## CaBe2Ge2 (P4/nmm, No. 129), (100) facet, film thickness 7.9 Å
rSCAN results
remark: doubtful: it includes the strain energy of another functional's geometry
E_surf: 0.91 J/m^2

## BaSrSnTiO6 (F-43m, No. 216)
PBE results
average electron effective mass: 0.47 m0

## Ga2TeSe (R3m, No. 160), two-dimensional (2D) nanosheet, layer count 2
PW91 results
theoretical direct band gap: 0.921 eV
experiment: GaTe0.5Se0.5 (alloy, monoclinic, C2/m): band gap 1.8 eV (nanostructure, photoluminescence)

## ScAl3C3 (P63/mmc, No. 194), neutral interstitial H atom, relative to the pure elements, supercell of 56 atoms
r2SCAN results
energy of formation: 0.75 eV

## RhNiAl2 (P4/mmm, No. 123), (110) facet, film thickness 6.3 Å
PBEsol results
workfunction: 4.84 eV

## W3MoSi8 (Pmmm), neutral W vacancy (site 1 of 2), 24-atom cell
PBE results
average outward movement of the atoms coordinating the defect site: -0.060 angstrom
maximum host-atom displacement: 0.076 angstrom

## FePdNi (Imm2), (010) surface, 3.5 Å film
BLYP results
remark: doubtful: it includes the strain energy of another functional's geometry
E_surf: 1.58 J/m^2

## CuO (P42/mmc, No. 131), neutral O vacancy, supercell size: 32 atoms, chemical potential limit: O-rich
PBE results
remark: doubtful: it includes the strain energy of another functional's geometry
energy of formation: 1.80 eV

## CoFe (Cmmm)
PBEsol results
electronic density of states near the Fermi level (within about 0.2 eV): 0.891 states/eV per atom
average band velocity magnitude at E_F: 3.596 10⁵ m/s
electron spin polarization in an energy window around E_F: -60.90 %
largest single-site spin moment (m_max): 2.559 Bohr magnetons
experiment: CoFe (ordered CsCl type, Pm-3m): ordered moment 3.05 μB (for Fe, approximate)

## wolframite InNbO4, (001) facet, film thickness 10.4 Å
PW91 results
E_vac − E_CBM: 4.43 eV

## HfNbCN (R3m), (11-20) surface, 8.0 Å film
r2SCAN results
remark: doubtful: it includes the strain energy of another functional's geometry
E_surf: 3.09 J/m^2

## CdCl2 (R-3m, No. 166), two-dimensional (2D) nanosheet, layer count 2
r2SCAN+D4 results
E_vac − E_CBM: 3.88 eV

## SnGeO4 (Cmmm, No. 65)
HSE06@PBE results
theoretical direct band gap: 2.761 eV

## H2CoO2 (C2/m), Ag substituting for Co, 1 in 6
r2SCAN+rVV10 results
unit-cell parameter a: 5.597 angstrom
cell length b: 3.211 angstrom
c lattice constant: 4.501 angstrom
mean dopant-site bond length (CN = 6): 2.416 angstrom
relative variation of the volume per atom: 3.768 %

## GeSi11 (P3m1, No. 156), As substitutional on Ge, 1 out of 4
PBE results
remark: doubtful: it includes the strain energy of another functional's geometry
energy of substitution: 0.49 eV

## Ni3Pd (Pmmn), (100) surface, 4.2 Å film
PBE results
avg. NN distance r_NN: 2.471 angstrom
vertical distance between the film's topmost and bottommost nuclei: 2.373 angstrom
shortest nearest-neighbor distance: 2.426 angstrom

## Si2CGe (P-4m2, No. 115), neutral C vacancy, supercell of 32 atoms
PBE results
average outward movement of the atoms coordinating the defect site: -0.172 angstrom
maximum host-atom displacement: 0.309 angstrom

## HfZrTi2Se8 (P3m1, No. 156)
MS2 results
electronic density of states near the Fermi level (within about 0.4 eV): 0.191 states/eV per atom

## wurtzite GaAs (P63mc), (11-20) surface, 8.1 Å film
PBE+D3(BJ) results
E_vac − E_CBM: 3.73 eV
experiment: GaAs (F-43m): electron affinity 4.07 eV (p-type)

## SnGeSi2O8 (P1, No. 1)
SevenNet-l3i5 (machine-learned potential) results
mean atomic volume: 20.6 A^3/atom

## Cd2TiSnO6 (R3)
LDA results
formation energy per atom: -2.05 eV atom⁻¹

## Y2Al3InN6 (C2/m)
PBEsol results
reciprocal of the direction-averaged inverse hole effective mass: 0.483 m0

## IrNiGe2 (Pmn21, No. 31)
MACE-MPA-0 (machine-learned potential) results
formation energy per atom: -0.33 eV atom⁻¹

## CoPt2Ni (P2/m, No. 10), neutral Pt vacancy (site 1 of 2), supercell of 32 atoms
r2SCAN results
electronic density of states near the Fermi level (within about 0.4 eV): 0.887 states/eV per atom
electron spin polarization in an energy window around E_F: -61.13 %
cell spin magnetic moment: 29.56 Bohr magnetons
largest single-site spin moment (m_max): 2.221 Bohr magnetons